Simulation summary

| Crystal | Space group | Theory | Result | observed |
|---|---|---|---|---|
| orthorhombic Ge2 La5 Pd1 | Pbam | r2SCAN meta-GGA | electrons per atom (filled shells, Ge 4s) 1.4; band centre from the Fermi level (filled shells, Ge 4s) -7.78 eV; electrons per atom (filled shells, Ge 4p) 3.0; band centre from the Fermi level (filled shells, Ge 4p) -1.60 eV | - |
| monoclinic Ac2 La1 O6 Rb3 | C2/m | r2SCAN shifted to the HSE06 gap | onset of direct absorption at 1 per μm 4.76 eV; calculated onset above band gap 0.26 eV; onset of direct absorption at 10 per μm 5.27 eV; direct absorption at 589 nm 0.00 per μm; efficiency of an ideal solar cell 0.5 μm thick by direct absorption 0.0 % | - |
| tetragonal K1 Na1 Nd1 O5 Ta1 | P4/nmm | r2SCAN meta-GGA | bulk over shear modulus 2.04; longitudinal sound speed 4.92 km/s; transverse sound speed 2.68 km/s; mean sound speed 2.99 km/s; Debye temperature 360 K; minimum lattice thermal conductivity 0.94 W/(m K) | - |
| orthorhombic Ca2 Cr1 Fe1 O5 | Pnma | HSE06 hybrid DFT | sizes of the largest moments within atomic spheres (Fe) 3.74 μB; sizes of the largest moments within atomic spheres (Cr) 2.37 μB; sizes of the largest moments within atomic spheres (O) 0.19 μB | - |
| orthorhombic C4 Nb6 Ni1 | Cmcm | r2SCAN meta-GGA | states at the Fermi level per eV per atom of its element (Nb 4d) 0.57; states at the Fermi level per eV per atom of its element (Ni 3d) 1.00; states at the Fermi level per eV per atom of its element (C 2p) 0.092 | - |
| orthorhombic Ca1 Fe1 Ni2 O12 P3 | Imma | r2SCAN+U | distance to the next valence band of its spin 0.00 eV | - |
| triclinic C₁₄H₁₂N₂O₄ | P-1 | HSE06 hybrid DFT | calculated band gap 3.61 eV | - |
| orthorhombic Ag1 As4 Ni1 Sr2 | Amm2 | r2SCAN meta-GGA | calculated band gap 0.00 eV | - |
| cubic H6 Ir1 K3 | Fm-3m | HSE06 hybrid DFT | calculated band gap 4.63 eV | - |
| hexagonal Ce1 Pb1 Pd1 | P-62m | r2SCAN meta-GGA | energy of formation -0.79 eV per atom | - |
| ThMo2Si2C | P4/mmm | r2SCAN meta-GGA | unscreened plasma energy of free electrons 3.90 eV; least unscreened plasma energy over polarisations 3.81 eV; lowest plasmon 17.51 eV; plasmonic quality −ε1/ε2 at 633 nm 0.03; sunlight absorbed by an opaque piece 44 %; daylight through a 10 nm film 26 % | - |
| cubic Ga1 Mn1 Ni1 Pt1 | F-43m | r2SCAN meta-GGA | states at Fermi level with spin-orbit coupling 0.66 per eV per atom | - |
| tetragonal Pd5 Sc1 Te1 | P4/mmm | r2SCAN meta-GGA | electrons per atom (filled shells, Sc 3d) 1.6; band centre from the Fermi level (filled shells, Sc 3d) -3.08 eV; electrons per atom (filled shells, Pd 4d) 9.3; band centre from the Fermi level (filled shells, Pd 4d) -3.27 eV; electrons per atom (filled shells, Te 5s) 1.7; band centre from the Fermi level (filled shells, Te 5s) -12.92 eV | - |
| Sr2LuNbO6 | P21/c | r2SCAN shifted to the HSE06 gap | refractive index at long wavelengths 2.02; electronic permittivity 4.07; refractive index at 589 nm 2.06; birefringence at long wavelengths 0.008; birefringence at 589 nm 0.009; Abbe number 33 | - |
| monoclinic Er2 Fe12 P7 | Pm | r2SCAN meta-GGA | electrons per atom (filled shells, Er 5d) 2.5; electrons per atom (filled shells, Fe 3d) 6.8; band centre from the Fermi level (filled shells, Fe 3d) -2.79 eV; electrons per atom (filled shells, P 3p) 3.9; band centre from the Fermi level (filled shells, P 3p) -5.29 eV | - |
| trigonal Br6 Cr1 Sc1 | P-31c | r2SCAN+SOC | orbital moments (spins along c, Cr) 0.015 μB; orbital moments (spins along [1 −1 0], Cr) 0.015 μB | - |
| tetragonal B8 Si2 Y5 | P4/mbm | r2SCAN meta-GGA | plasma frequency 2.70 eV; rms Fermi velocity 3.64 ×10⁵ m/s; resistivity times mean free path 27.0 ×10⁻¹⁶ Ω m²; lowest plasma frequency 2.37 eV; highest plasma frequency 2.85 eV; resistivity times mean free path along best axis 25.0 ×10⁻¹⁶ Ω m² | - |
| monoclinic As1 Cd2 P3 Si2 | C2 | r2SCAN shifted to the HSE06 gap | calculated onset above band gap 0.65 eV; onset of direct absorption at 10 per μm 2.96 eV; direct absorption at 589 nm 0.012 per μm; efficiency of an ideal solar cell 0.5 μm thick by direct absorption 8.4 % | - |
| hexagonal Ce4 Cu1 O1 S6 | P6₃mc | r2SCAN meta-GGA | magnetisation 0.14 T; spin polarisation at Fermi level 100 % | - |
| monoclinic Au1 Cu1 Se2 | C2/m | r2SCAN+rVV10 | calculated band gap with spin-orbit coupling 0.00 eV | - |
| tetragonal Co2 Cu1 Y3 | P4/mmm | r2SCAN meta-GGA | energy of formation -0.14 eV per atom | - |
| tetragonal Au1 Ni1 Ti4 | P4/mmm | r2SCAN meta-GGA | electrons per atom (filled shells, Ti 3d) 2.9; band centre from the Fermi level (filled shells, Ti 3d) -1.52 eV; electrons per atom (filled shells, Ni 3d) 8.8; band centre from the Fermi level (filled shells, Ni 3d) -2.60 eV; electrons per atom (filled shells, Au 5d) 9.6; band centre from the Fermi level (filled shells, Au 5d) -5.35 eV | - |
| YAu4Sn | P6/mmm | r2SCAN meta-GGA | reflectance (450 nm) 67 %; reflectance (550 nm) 72 %; reflectance (633 nm) 75 %; reflectance (650 nm) 75 % | - |
| tetragonal Au2 Cu2 Ti3 | I4/mmm | r2SCAN meta-GGA | states at the Fermi level per eV per atom of its element (Ti 3d) 0.55; states at the Fermi level per eV per atom of its element (Cu 3d) 0.047; states at the Fermi level per eV per atom of its element (Au 5d) 0.037 | - |
| orthorhombic Ge1 Rh6 Zn5 | Cmmm | r2SCAN meta-GGA | states at the Fermi level per eV per atom of its element (Rh 4d) 0.49; states at the Fermi level per eV per atom of its element (Zn 3d) 0.016; states at the Fermi level per eV per atom of its element (Ge 4s) 0.033; states at the Fermi level per eV per atom of its element (Ge 4p) 0.15 | - |
| tetragonal Pt3 W1 | I4/mmm | r2SCAN meta-GGA | energy of formation -0.25 eV per atom | - |
| NbNiB | Cmcm | r2SCAN meta-GGA | energy of formation -0.59 eV per atom | - |
| monoclinic B1 Te1 Ti3 | P2₁/m | r2SCAN meta-GGA | colour CIELAB (L*) 76; colour CIELAB (a*) 1; colour CIELAB (b*) 1; colour CIELAB (C*) 1 | - |
| monoclinic Hf2 Pd4 Sb4 Zr1 | Pm | r2SCAN meta-GGA | states at Fermi level with spin-orbit coupling 0.15 per eV per atom | - |
| orthorhombic Co2 Pd1 Zn8 | Immm | r2SCAN meta-GGA | quadrupole coupling size (Pd) 49.9 MHz; highest NQR line (Pd) 14.9 MHz | - |
| tetragonal Cu2 Pd9 Zr1 | P4/mmm | r2SCAN meta-GGA | interband ε2 (3 eV) 13; interband ε2 (5 eV) 7.2 | - |
| orthorhombic Cd2 Se3 Zn1 | Imm2 | GW (G₀W₀@r2SCAN) | calculated band gap 1.91 eV | Cd2 Se3 Zn1 (alloy, P63mc): band gap 1.99 eV (295 K, photoluminescence) |